Computed values

compound	symmetry	system	theory	calculated band gap [eV]	experiment
AlCoMn2	F-43m	uniaxial [001] strain of +0.5%	r²SCAN	0.0	-
Au2LiNaF8	C2/m	-	r²SCAN	2.7	-
InMo2C	P-6m2	-	HSE	0.0	-
AlNaSe2	C2	-	HSE	3.7	-
VMoC2	R3m	-	HSE12s	0.0	-
V3W5	P4/mmm	-	HSE	0.0	-
Ga5PdSc	P4/mmm	-	HISS	0.0	-
rock-salt ScN	Fm-3m	-	HSE	0.9	band gap = 1.2 eV (rock salt, ARPES)
NiHfGe	Pnma	-	SCAN	0.0	-
Bi2Mg2BaO8	R-3	-	r2SCAN+D3(BJ)-ATM	1.3	-
Ruddlesden-Popper ZrBa2O4	I4/mmm	-1.5% (001) biaxial strain	HSE	4.8	-
CaSr2BaSe4	Cmmm	-	mTASK	4.0	-
InLa7	Fm-3m	uniaxial [110] strain of +4.5%	HSE	0.0	-
AgIr2In3	P4/mmm	-	HSE	0.0	-
PbZnCu2Te4	I-42m	-	r²SCAN	0.0	-
RbAsCl4	C2	-	DD-RSH-CAM	5.8	-